Calculated properties

Y3Sc2InN6 (P2/m), -0.75% [100] uniaxial strain by PET-OMat-S+D3(BJ) (machine-learned potential) → volume 13.0 Å³ per atom
Al6PAs2Sb3 (P3m1), +0.75% (0001) biaxial strain by PBEsol → volume 25.9 Å³ per atom
Fe3Sn (Fm-3m) by PBEsol → volume 13.0 Å³ per atom; vs observed: Fe3Sn (P63/mmc): volume = 13.98 Å³/atom (diffraction)
Cd3SSe2 (P-3m1) by PBEsol → volume 21.5 Å³ per atom
W2TeS6O3 (Cmmm) by PBEsol → volume 22.4 Å³ per atom
SrAl2TiO6 (Imm2), -1% (010) biaxial strain by MACE-MPA-0 (machine-learned potential) → volume 10.3 Å³ per atom
Ge7C (P3m1) by GFN1-xTB (tight binding) → volume 21.5 Å³ per atom
LaFeO3 (R3m) by r2SCAN → volume 12.0 Å³ per atom; vs observed: LaFeO3 (Pnma): volume = 12.10 Å³/atom (50 K, diffraction)